First-principles data

With r2SCAN and r2SCAN+rVV10, we obtain for NH₃ (ammonia) (space group P2₁3) a static dielectric constant of 3.4. In experiments on NH3 (P213), the static permittivity is 4.01 (solid, 183 K).

Calculations on Ti₂Rb₃Br₉ (space group Cmc2₁) with r2SCAN+U+rVV10 and PBEsol+U (remark: has imaginary modes) yield a static dielectric constant of 8.1.

Calculations on Cr₃(PO₄)₂ (chromium(II) phosphate) (space group P2₁/c) with r2SCAN+U and PBEsol+U yield a static dielectric constant of 7.5.

Calculations on Mn₂La₂O₃Se₂ (space group I4/mmm) with r2SCAN and PBEsol+U yield a static dielectric constant of 27.4.

With r2SCAN, we obtain for HgIn₂S₄ (mercury indium sulfide) (space group Fd3̄m) a static dielectric constant of 18.0.

With r2SCAN, we obtain for BaNb2O6 (space group C2221) a static dielectric constant of 47.7. In the lab, BaNb2O6 (orthorhombic) shows a static permittivity of 30 (ceramic, at microwave frequencies).

Calculations on La₂N₂S (space group C2/c) with r2SCAN yield a static dielectric constant of 26.3.

With r2SCAN and HSE06, we obtain for FeCu₂SiS₄ (space group Pmn2₁) a static dielectric constant of 8.2.

Calculations on half-Heusler ZrNiGe (space group F-43m) with r2SCAN yield a static dielectric constant of 23.3.

With r2SCAN, we obtain for Y₃PO₃ (space group C2/m) a static dielectric constant of 25.1.

With r2SCAN, we obtain for BaCa(CO₃)₂ (barium calcium carbonate) (space group P2₁/m) a static dielectric constant of 8.4.

With r2SCAN, we obtain for Zr3WN6 (space group Cmc21) a static dielectric constant of 25.4.

Calculations on NiCrO₄ (nickel chromate) (space group Cmcm) with r2SCAN+U and HSE06 yield a static dielectric constant of 7.4.

With r2SCAN and HSE06, we obtain for BiSr₄O₇ (space group P2₁) a static dielectric constant of 14.5.

Calculations on Be₂ZnTe₃ (space group Cc) with r2SCAN yield a static dielectric constant of 9.1.

With r2SCAN and r2SCAN+rVV10, we obtain for antifluorite K2Se (space group Fm-3m) a static dielectric constant of 5.5.

With r2SCAN+U and HSE06, we obtain for AlMnF₅ (space group C2/c) a static dielectric constant of 7.2.

Calculations on CaAl2Si2-type Mg₂BaAs₂ (space group P3̄m1) with r2SCAN and r2SCAN+rVV10 yield a static dielectric constant of 14.2.

Calculations on Cd2GeSiAs4 (space group I-4) with r2SCAN and r2SCAN+rVV10 yield a static dielectric constant of 15.0.

Calculations on CrN (chromium nitride) (space group P6₃/mmc) with r2SCAN and PBEsol+U yield a static dielectric constant of 30.4. As measured, CrN (Fm-3m) has a static permittivity of 53.

With r2SCAN+U and HSE06, we obtain for MoLiO₂ (space group R3̄m) a static dielectric constant of 16.7.

Calculations on Ba2CoSi2O7 (space group P-421m) with r2SCAN+U and HSE06 yield a static dielectric constant of 8.2.

Calculations on BaCo₂(AsO₄)₂ (BCAO) (space group R3̄) with r2SCAN+U and HSE06 yield a static dielectric constant of 10.7.

With r2SCAN, we obtain for NbO₂ (niobium dioxide) (space group P2₁/c) a static dielectric constant of 28.4. In experiments on NbO2 (low-temperature phase (distorted rutile), I41/a), the static permittivity is 28 (in the basal plane, 298 K, IR reflectance oscillator fit).